DFT results

DFT-r2SCAN gives a (100)-oriented tungsten surface (Pm-3n) an adsorption energy of whole H2O in r2SCAN of -1.01 eV.
DFT-r2SCAN predicts that the point defect Vac_Zn^0 in PtZnGa (P4_2/mmc) has a change of the net moment by a vacancy of 0.00 μB.
DFT-r2SCAN gives Nd2Co13Ru4 (R3m) (remark: 4f moments left out) a largest atomic moment of 1.96 μB, a magnetisation of 1.16 T, a size of the spin polarisation at Fermi level of 51 % and a lead of parallel spins over the best other order of 29 meV per magnetic atom.
DFT-HSE06 predicts that InSbSe (P2_1/m) has a calculated least direct gap of 1.39 eV.
r2SCAN+rVV10 gives LiInSnO4 (Imma) a shear modulus of 61 GPa and a Young's modulus of 154 GPa.
r2SCAN+rVV10 predicts that ZnAl4S7 (Pmn2_1) has a net moment of 0.00 μB per atom.
r2SCAN+rVV10 predicts that Pb3TiO5 (P2_1) has a bulk modulus of 31 GPa.
DFT-PBEsol gives ZrTiSi2 (Pmn21) a net moment of 0.00 μB per atom.
DFT-HSE06 predicts that RuPS (P2_1/c) has a calculated least direct gap of 2.33 eV.
r2SCAN with the RPA's correction predicts that a neutral Zn vacancy in ZrTiZnN (Cmcm) has an energy of a vacancy of Zn with the RPA's correction of 2.16 eV.
Experiment gives ZrFe2 (Fd-3m) an ordered moment of 2.11 μB (for Fe, leaving out a diffuse negative magnetisation, at 4.2 K, by polarised neutron diffraction, on a single crystal) and a saturation moment per atom of 1.047 μB (4.2 K, saturation magnetization). DFT-r2SCAN gives C14 ZrFe2 (P6_3/mmc) a largest atomic moment of 2.63 μB, a magnetisation of 0.95 T, a size of the spin polarisation at Fermi level of 14 % and a lead of parallel spins over the best other order of 126 meV per magnetic atom.
DFT-r2SCAN predicts that Ag16Cd8IrSi7O32 (P1) has a net moment of 0.00 μB per atom.
DFT-PBEsol predicts that the (041) surface of CaCuIn2 (Cmcm) has a work function of 3.63 eV.
DFT-r2SCAN predicts that Ti3VC4 (Cmmm) has an elongation of the equilibrium shape of 1.05, a flatness of the equilibrium shape of 1, a mean surface energy of the equilibrium shape of 1.58 J/m², a formation energy of a 5 nm particle of -0.729 eV per atom and a sphericity of the equilibrium shape of 0.81.
DFT-HSE06 predicts that Na2ReBr6 (R-3) has a calculated band gap of 2.76 eV.
DFT-r2SCAN predicts that Ba2CuSi (R3m) has an energy of formation of -0.32 eV per atom.